First-principles data

[r2SCAN+U] Rb2GeTe3O12 [P-31m], spin polarization neglected: volume per atom = 16 Å³ per atom
[r2SCAN+rVV10] AlGa2NaAs2Te2 [P-4m2]: volume per atom = 28 Å³ per atom
[hybrid DFT (HSE06)] Cu4Si4As4SeS3 [Pm]: volume per atom = 20 Å³ per atom
[r2SCAN+rVV10] Cs2AgNbTe4 [Fddd]: volume per atom = 40 Å³ per atom
[DFT (r2SCAN)] Ti8C3N4 [R-3m]: volume per atom = 10 Å³ per atom
[HSE06+D3] CuIn4SbF20 [P-1]: volume per atom = 15 Å³ per atom
[hybrid DFT (HSE06)] AgBa2AsSe [P63/mmc]: volume per atom = 31 Å³ per atom
[r2SCAN+U] Ti16Fe12ZnCa3O48 [Cm]: volume per atom = 10 Å³ per atom
[DFT (r2SCAN)] AuTa3 [P4mm]: volume per atom = 18 Å³ per atom [lab value: AuTa3 (Pm-3n): volume = 17.78 Å³/atom (diffraction)]
[r2SCAN+rVV10] Cd2Sb4SiBr8 [P3m1]: volume per atom = 33 Å³ per atom
[DFT (r2SCAN)] Ba4Cu3O8 [Cmcm]: volume per atom = 17 Å³ per atom
[DFT (r2SCAN)] Sc2Hf4GeSe12 [C2/m]: volume per atom = 26 Å³ per atom
[r2SCAN+rVV10] Na5KAs2 [Immm]: volume per atom = 31 Å³ per atom
[DFT (r2SCAN)] Zr8PtAs4Te8 [R-3m]: volume per atom = 25 Å³ per atom
[r2SCAN+rVV10] CaTe3 [P4/mmm]: volume per atom = 32 Å³ per atom
[DFT (r2SCAN)] CdPt49Rh2Ni26 [P3]: volume per atom = 14 Å³ per atom